| crystal | space group | theory | result | observed |
|---|---|---|---|---|
| YNiIn2 | Cmcm | GGA-PBE | volume 21 Å³ per atom | volume 20.52 Å³/atom (diffraction) |
| Hf3Te2 | I4/mmm | r²SCAN+D4 | theoretical band gap 0.0 eV | - |